Task: estimate the DFT (r2SCAN) result for hexagonal FeGe (-3.6% uniaxial strain along [1-100]).
Answer: V/N 14 Å3/atom
Experiment gives unstrained FeGe (P213) a volume of 12.89 Å³/atom (diffraction).

Task: estimate the HSE06+BSE result for rhombohedral BaB2HfO6 (R-3) (+1% uniaxial strain along [11-20]).
Answer: ground-state direct-exciton binding energy 0.997 eV and n(589 nm) with excitonic effects 1.881

Q: What does vdW-DF3-opt1 give for tetragonal V3Ti (P4/mmm) (remark: without LO-TO splitting)?
A: The highest-frequency Γ mode without LO–TO splitting is 260 1/cm.

Task: estimate the DFT (r2SCAN) result for tetragonal Mo2SnCGe2 (I-4m2).
Answer: lowest ω_opt(Γ) (< 0 if imaginary) 27.80 1/cm